Computed values

| formula | symmetry | method | result | expt. |
|---|---|---|---|---|
| YCu16In8B7Se32 | P-4, No. 81 | r²SCANh | theoretical density 5.68 g/cc; formation energy ΔE_cp relative to the most competing phases 51 meV atom⁻¹ | - |
| yttrium mononitride (YN) | P63/mmc, No. 194 | DFT-r2SCAN | theoretical density 4.98 g/cc; formation energy ΔE_cp relative to the most competing phases 105 meV atom⁻¹; atomisation energy per atom 6.31 eV per atom | YN (Fm-3m): cohesive energy = 1197 kJ/mol (heats of formation); YN (cubic, Fm-3m): density = 5.9 g/cm³ (theoretical (fully dense) density) |
| Li15CuAl16O32 | R-3m, No. 166 | DFT-HSE06 | theoretical density 3.57 g/cc; formation energy ΔE_cp relative to the most competing phases 22 meV atom⁻¹ | - |
| ScZr3Ru4Te4 | P-43m, No. 215 | DFT-r2SCAN | theoretical density 8.23 g/cc; formation energy ΔE_cp relative to the most competing phases 91 meV atom⁻¹; atomisation energy per atom 5.40 eV per atom; electronic DOS g(E_F) 0.77 per eV per atom | - |
| Ac2Zn2O5 | Pnma, No. 62 | r²SCAN+U | theoretical density 8.40 g/cc; formation energy ΔE_cp relative to the most competing phases 20 meV atom⁻¹ | - |
| CZSiS (Cu2ZnSiS4) | P21/m, No. 11 | r²SCAN+rVV10 | theoretical density 3.95 g/cc; formation energy ΔE_cp relative to the most competing phases 64 meV atom⁻¹; atomisation energy per atom 4.00 eV per atom | Cu2ZnSiS4 (orthorhombic wurtz-stannite, Pmn21): density = 3.97 g/cm³ (calculated from X-ray cell) |
| PbSc16Si15O56 | R-3m, No. 166 | DFT-r2SCAN | theoretical density 4.54 g/cc; formation energy ΔE_cp relative to the most competing phases 95 meV atom⁻¹; atomisation energy per atom 6.64 eV per atom | - |
| Mg3Ge2Te2 | P-3m1, No. 164 | r²SCAN+rVV10 | theoretical density 4.18 g/cc; formation energy ΔE_cp relative to the most competing phases 190 meV atom⁻¹; atomisation energy per atom 3.13 eV per atom | - |
| Sc2RhGa | Fm-3m | DFT-r2SCAN | theoretical density 6.17 g/cc; formation energy ΔE_cp relative to the most competing phases 61 meV atom⁻¹; atomisation energy per atom 4.90 eV per atom; electronic DOS g(E_F) 0.50 per eV per atom | - |
| rocksalt strontia | - | DFT-r2SCAN | theoretical density 5.01 g/cc; formation energy ΔE_cp relative to the most competing phases -345 meV atom⁻¹; atomisation energy per atom 5.29 eV per atom | density = 4.99 g/cm³ (cubic, single crystal, 300 K), cohesive energy = 5.18 eV per atom (with the zero-point motion left in, extrapolated to 0 K, from enthalpies of formation and atomisation) |
| Ba2SeF2 | I4/mmm, No. 139 | r²SCAN+rVV10 | theoretical density 5.42 g/cc; formation energy ΔE_cp relative to the most competing phases 15 meV atom⁻¹; atomisation energy per atom 5.26 eV per atom | - |
| Sr4Sb6O19 | I23 | DFT-r2SCAN | theoretical density 5.57 g/cc; formation energy ΔE_cp relative to the most competing phases 32 meV atom⁻¹; atomisation energy per atom 4.78 eV per atom | - |